Compound	Space group	observed	Method	Result
Ba2CaWO6	I4/m, #87	volume 14.81 Å³/atom (diffraction)	r²SCAN	volume 14.9 Å³ per atom
Hf4Ni7Ge6	Im-3m, #229	-	r²SCAN	lattice constant a 7.839 Å; density 10.76 g/cm³; mean distance to the nearest neighbour 2.516 Å; shortest distance from Ni to its first shell of neighbours 2.434 Å; longest distance from Ni to its first shell of neighbours 2.476 Å